DFT results

- monoclinic AsRuTe in P2_1/c, monoclinic, temperature: 300: Boltzmann equation in PET-MAD, on a structure that the potential relaxed and DFT didn't mean lattice thermal conductivity at 300 K by the Boltzmann equation in a learned potential 19.66 W/(m K), lattice thermal conductivity in its best direction at 300 K by the Boltzmann equation in a learned potential 20.31 W/(m K), lattice thermal conductivity in its worst direction at 300 K by the Boltzmann equation in a learned potential 18.36 W/(m K), ratio of the best direction's lattice thermal conductivity to the worst's at 300 K by the Boltzmann equation in a learned potential 1.11, mean lattice thermal conductivity with one isotope of each element at 300 K by the Boltzmann equation in a learned potential 21.27 W/(m K), mean width of the phonons, as a share of their frequency, at 300 K by the Boltzmann equation in a learned potential 0.25 %
- monoclinic scandium disilicate (Sc2Si2O7) in C2/m, monoclinic, temperature: 300: Boltzmann equation in PET-MAD, on a structure that the potential relaxed and DFT didn't mean lattice thermal conductivity at 300 K by the Boltzmann equation in a learned potential 10.22 W/(m K), lattice thermal conductivity in its best direction at 300 K by the Boltzmann equation in a learned potential 11.03 W/(m K), lattice thermal conductivity in its worst direction at 300 K by the Boltzmann equation in a learned potential 9.43 W/(m K), ratio of the best direction's lattice thermal conductivity to the worst's at 300 K by the Boltzmann equation in a learned potential 1.17, mean lattice thermal conductivity with one isotope of each element at 300 K by the Boltzmann equation in a learned potential 10.24 W/(m K), mean width of the phonons, as a share of their frequency, at 300 K by the Boltzmann equation in a learned potential 1.81 % [measured: thermal conductivity = 9.3 W/(m K) (polycrystal, 295 K, steady-state thermoreflectance)]
- alpha-SrSiO3 in C2/c, temperature: 300: Boltzmann equation in PET-MAD, on a structure that the potential relaxed and DFT didn't mean lattice thermal conductivity at 300 K by the Boltzmann equation in a learned potential 2.55 W/(m K), lattice thermal conductivity in its best direction at 300 K by the Boltzmann equation in a learned potential 2.82 W/(m K), lattice thermal conductivity in its worst direction at 300 K by the Boltzmann equation in a learned potential 2.41 W/(m K), ratio of the best direction's lattice thermal conductivity to the worst's at 300 K by the Boltzmann equation in a learned potential 1.17, mean lattice thermal conductivity with one isotope of each element at 300 K by the Boltzmann equation in a learned potential 2.56 W/(m K), mean width of the phonons, as a share of their frequency, at 300 K by the Boltzmann equation in a learned potential 2.23 %
- orthorhombic In5P3S3 in Pmm2, orthorhombic, temperature: 300: Boltzmann equation in PET-MAD, on a structure that the potential relaxed and DFT didn't mean lattice thermal conductivity at 300 K by the Boltzmann equation in a learned potential 8.60 W/(m K), lattice thermal conductivity in its best direction at 300 K by the Boltzmann equation in a learned potential 13.28 W/(m K), lattice thermal conductivity in its worst direction at 300 K by the Boltzmann equation in a learned potential 5.01 W/(m K), ratio of the best direction's lattice thermal conductivity to the worst's at 300 K by the Boltzmann equation in a learned potential 2.65, mean lattice thermal conductivity with one isotope of each element at 300 K by the Boltzmann equation in a learned potential 8.63 W/(m K), mean width of the phonons, as a share of their frequency, at 300 K by the Boltzmann equation in a learned potential 1.03 %